## calcium silicon nitride (CaSiN2) (I-42d)
HSE06 results
computed energy gap: 5.40 eV
expt.: CaSiN2 (Pbca): optical gap 4.5 eV (at an unstated temperature, by diffuse reflectance)

## Ca2HfTiO6 (Pc)
HSE06 results
computed energy gap: 4.40 eV

## PbAl7Ga7CdAs16 (C2)
HSE06 results
computed energy gap: 1.06 eV

## La5AgS8 (I-4)
HSE06 results
computed energy gap: 2.41 eV

## ordered Sn0.5Ge0.5Se (Pmc21)
vdW-DF3-opt2 results
computed energy gap: 0.58 eV

## Cd2AgTlSe2S2 (Fmm2)
r²SCAN results
computed energy gap: 0.38 eV

## TaHfBaNaO6 (F-43m)
HSE06 results
computed energy gap: 4.43 eV

## Nb2Ti2Mg5C3O6 (P-3m1)
r²SCAN results
computed energy gap: 0.00 eV

## GaBO3 (P6322)
HSE06 results
computed energy gap: 5.11 eV

## Ca3IrC4 (C2/m), no spin
r2SCAN+rVV10 results
computed energy gap: 0.00 eV

## CrBe4N4 (P63mc)
HSE06 results
computed energy gap: 1.55 eV

## NaAs4S6Br (C2/m)
HSE06+D3 results
computed energy gap: 2.18 eV

## Ba2Sc2B4O11 (C2/c)
HSE06 results
computed energy gap: 5.32 eV

## molybdenum ditelluride (MoTe2) (R32)
r2SCAN+D4 results
computed energy gap: 1.16 eV
expt.: MoTe2 (2H hexagonal, P63/mmc): band gap 0.83 eV

## Ga2Se2S (R3m)
HSE06 results
computed energy gap: 1.94 eV

## AgGeH2SI3 (Cc)
HSE06 results
computed energy gap: 2.30 eV

## Sr2CaF6 (P-3m1)
HSE06 results
computed energy gap: 8.96 eV

## strontium germanate (SrGeO3) (Pm-3m)
G0W0 with spin-orbit coupling results
computed energy gap: 2.57 eV
expt.: band gap 2.8 eV (cubic perovskite)

## Ca2SeS (R-3m)
HSE06 results
computed energy gap: 3.05 eV

## Ge5As4 (C2/m)
r²SCAN results
computed energy gap: 1.61 eV

## AlScAc2O6 (R-3)
HSE06 results
computed energy gap: 5.77 eV

## pyrochlore Y2Ti2O7 (Fd-3m)
DD-r2SCANH with spin-orbit coupling results
computed energy gap: 4.96 eV

## Ga15MnAs15Se (Cm)
r²SCAN results
computed energy gap: 0.66 eV

## Y5Ag2Sb (I4/mcm)
r2SCAN+rVV10 results
computed energy gap: 0.00 eV

## Mg2SnSiAs4 (I-4)
r2SCAN+rVV10 results
computed energy gap: 1.59 eV

## Ba4GaON3 (Pbca)
HSE06 results
computed energy gap: 2.20 eV

## SrLaSbO (P4/nmm)
r2SCAN+rVV10 results
computed energy gap: 0.25 eV

## RbPaO3 (Pm-3m)
an optimally tuned hybrid with spin-orbit coupling results
computed energy gap: 4.83 eV

## Ba4Pd2SnO8 (Immm)
HSE06 results
computed energy gap: 1.56 eV

## InAuS2 (P42/m)
HSE06+D3 results
computed energy gap: 3.70 eV

## Ir8Ta2Si (P4/mmm)
r²SCAN results
computed energy gap: 0.00 eV

## Ge7Se12Cl4 (P-4)
HSE06 results
computed energy gap: 2.73 eV